DFT results

crystal; space group; system; functional; remark; result; expt.
CrO3V; R32; (0001) plane strained biaxially by -2%; MACE-MPA-0 (machine-learned potential); -; "E(ε) − E(0) 8.668 meV/atom; average in-plane normal stress (+ tensile, − compressive) -6.735 GPa"; -
ordered Ge1.5Si1.5N4; R3; +4.5% [0001]/[11-20] shear strain; GGA-PBEsol; -; "E(ε) − E(0) 6.943 meV/atom; τ 4.723 GPa"; -
LaAl2BiO6; R32; -; GGA-PBEsol; -; effective mass of electrons 0.32 m₀; -
Mo2Si6W; C222; -3% [010] uniaxial strain; GGA-PBEsol; -; lowest ω_opt(Γ) (< 0 if imaginary) 171.7 cm-1; -
MnSe2Zn; P3m1; -; GGA-PBEsol; -; magnetization M 1.25 μB per atom; -
Co3Fe2Ni3; R-3m; -; GGA-PBEsol; -; cell volume per atom 10.7 Å³ per atom; -
CuTlC2O6; R-3; -; MACE-MPA-0 (machine-learned potential); -; lowest ω_opt(Γ) (< 0 if imaginary) 95.99 cm-1; -
La2MgO4; I4/mmm; -; GGA-PBEsol; -; effective mass of electrons 0.54 m₀; -
SiGeO4; P1; at 2 GPa; PBE0@PBE; -; computed minimum direct band gap 7.229 eV; -
ordered Cd0.375Zn0.625S; P3m1; -; PET-MAD-S 1.6 (machine-learned potential); -; lowest ω_opt(Γ) (< 0 if imaginary) 22.44 cm-1; -
CdMgTe4Zn2; Pmm2; +3% [010] uniaxial strain; MACE-MPA-0 (machine-learned potential); -; cell volume per atom 33.0 Å³ per atom; -
AlBN2; Pmm2; under 1.5 GPa pressure; r²SCAN+D3(BJ); -; effective mass of electrons 0.46 m₀; -
CrTi3ZrN5; I4mm; -; GGA-PBEsol; -; "a 3.032 angstrom; lattice constant c 21.24 angstrom; volumetric mass density 6.069 g/cc; mean distance to the closest neighbouring atom 2.056 angstrom"; -
ScTi3O4; Cmmm; -; rSCAN; -; density of states within about 0.2 eV of the Fermi energy 0.516 states/eV per atom; -
SeZn; -; (001) plane strained biaxially by -1.5%; Stillinger-Weber (force field); without LO-TO splitting; ω_max(Γ) 343 cm-1; unstrained SeZn (zinc blende, F-43m): highest zone-centre phonon 205 cm⁻¹ (powder, 300 K, Raman scattering)
I2MoP2W; P-6m2; -; rev-vdW-DF2; -; "a 3.374 angstrom; lattice constant c 12.37 angstrom; volumetric mass density 8.110 g/cc; mean distance to the closest neighbouring atom 2.626 angstrom"; -
TiNiGe2Si2; C2; -; PW91; -; density of states within about 0.2 eV of the Fermi energy 0.528 states/eV per atom; -
AuCu2Co; F-43m; -; rVV10; -; formation enthalpy 0.22 eV/atom; -
InScSe2Te; -; 2D form; HSE; doubtful; ionization potential (IP) 6.07 eV; -
NiTe2Zr6; P-62m; (0001) plane strained biaxially by +3.6%; SevenNet-0 (machine-learned potential); -; "E(ε) − E(0) 22.95 meV/atom; average in-plane normal stress (+ tensile, − compressive) 4.548 GPa"; -
ReS8TiW2; P3m1; +1% [11-20] uniaxial strain; PBE+D3(BJ); -; "a 3.196 angstrom; lattice constant c 23.68 angstrom; volumetric mass density 6.760 g/cc; mean distance to the closest neighbouring atom 2.401 angstrom; minimum first-shell coordination distance d_min of Ti 2.390 angstrom; longest Ti–neighbour distance in the first coordination sphere 2.413 angstrom"; -
CdCuO6Sn2; R3; -; AM05; doubtful: it includes the strain energy of another functional's geometry; formation enthalpy -1.19 eV/atom; -
GaGeScSe4; I-4m2; -; GGA-PBE; -; electronic density of states at the Fermi level N(E_F) 0.300 states/eV per atom; -
BaSrRu2O6; Fm-3m; -; GGA-PBEsol; -; magnetization M 0.29 μB per atom; -